DFT results

[r²SCAN+D3(BJ)] lead zirconium bromide (PbZrBr6) (space group P312): volume = 35.1 Å³/atom
[DFT-PBE] sodium lithium niobium oxide (NaLiNb2O6) (space group R3), at 4.5 GPa: volume = 11.4 Å³/atom
[PBE+D3(BJ)] WNbSe2Te2 (space group P3m1): volume = 22.5 Å³/atom
[DFT-PBE] MoZrN2 (space group P63/mmc): volume = 11.1 Å³/atom
[SevenNet-0 (machine-learned potential)] dicalcium germanide (Ca2Ge) (space group P63/mmc): volume = 27.2 Å³/atom; vs measured: Ca2Ge (P63mc): volume = 31.39 Å³/atom (diffraction)
[DFT (LDA)] mercury hafnium selenide (Hg2HfSe4) (space group I-4): volume = 26.8 Å³/atom
[DFT (LDA)] M'-type yttrium orthotantalate, +3% equibiaxial strain in (100): volume = 12.2 Å³/atom; vs measured: unstrained YTaO4 (P2/c): volume = 12.22 Å³/atom (diffraction)
[PET-OMat-S (machine-learned potential)] zirconium tantalum nitride (Zr2TaN3) (space group P-3m1): volume = 11.6 Å³/atom
[LAK] altaite (lead monotelluride): volume = 37.5 Å³/atom; vs measured: volume = 33.90 Å³/atom (diffraction)
[DFT-PBE] Ge3Si (space group P3m1): volume = 22.9 Å³/atom
[rSCAN] tetragonal tungsten silicide (space group I4/mmm): volume = 13.4 Å³/atom; vs measured: volume = 13.48 Å³/atom (diffraction)
[SCAN] Ca6SiGeN2 (space group Fm-3m): volume = 21.9 Å³/atom
[DFT-PBE] MgCo6Ge6 (space group P6/mmm): volume = 13.2 Å³/atom; vs measured: volume = 13.27 Å³/atom (diffraction)
[DFT-PBE] rhombohedral bismuth iron oxide (space group R3c), at 6 GPa: volume = 12.2 Å³/atom; vs measured: BiFeO3 (R3c) at ambient pressure: volume = 12.46 Å³/atom (298 K, diffraction)
[PET-OMat-S (machine-learned potential)] PbVGe2 (space group P4/mmm): volume = 24.5 Å³/atom
[RPBE] copper scandium gallium oxide (Cu2ScGaO4) (space group P-3m1): volume = 12.7 Å³/atom
[r²SCAN+D3(BJ)] zirconium(III) bromide (ZrBr3) (space group P63/mcm), +2.4% equibiaxial strain in (11-20): volume = 31.9 Å³/atom
[PET-OMAD-S (machine-learned potential)] In4BPAs4 (space group I4mm): volume = 21.0 Å³/atom
[Stillinger-Weber (force field)] Zn5CdS3Se3 (space group P3m1): volume = 22.2 Å³/atom
[BLYP] tetramanganese nitride (Mn4N) (space group Pm-3m) (remark: doubtful): volume = 11.0 Å³/atom; vs measured: volume = 11.57 Å³/atom (diffraction)
[DFT-PBE] rock-salt lead monoselenide (space group Fm-3m): volume = 29.9 Å³/atom; vs measured: volume = 28.71 Å³/atom (diffraction)
[DFT-PBEsol] In2BN2As (space group Imm2): volume = 14.7 Å³/atom
[DFT-PBEsol] titanium niobium oxide (TiNbO4) (space group Pmn21), -2.4% equibiaxial strain in (100): volume = 10.7 Å³/atom
[MACE-MPA-0 (machine-learned potential)] Pb2ScPS6 (space group Fm-3m), at 2 GPa: volume = 20.9 Å³/atom
[PET-OMat-S (machine-learned potential)] barium gallium tantalum oxide (Ba2GaTaO6) (space group P4/mmm): volume = 13.8 Å³/atom
[DFT-r2SCAN] Al3In3AsSb5 (space group Pmm2), +1% equibiaxial strain in (001): volume = 31.3 Å³/atom
[DFT-PBE] CoNiSi2 (space group Pmc21), -1.5% biaxial strain in the (010) plane: volume = 11.8 Å³/atom
[DFT-PBEsol] tin rhenium oxide (SnReO5) (space group Amm2): volume = 13.9 Å³/atom
[rev-vdW-DF2] Hg2Cd2S3Se (space group P3m1): volume = 27.3 Å³/atom
[DFT-PBE] hcp Co (space group P63/mmc): volume = 10.8 Å³/atom; vs measured: volume = 11.08 Å³/atom (diffraction)
[PET-OMAD-S (machine-learned potential)] Au (space group Fm-3m), +1.6% biaxial strain in the (001) plane: volume = 17.0 Å³/atom; vs measured: unstrained Au (Fm-3m): volume = 16.88 Å³/atom (293 K, diffraction)
[CHGNet 0.3.0 (machine-learned potential)] cubic lanthanum aluminium oxide (space group Pm-3m), +2.4% equibiaxial strain in (001): volume = 11.4 Å³/atom; vs measured: unstrained LaAlO3 (Pm-3m): volume = 11.11 Å³/atom (diffraction)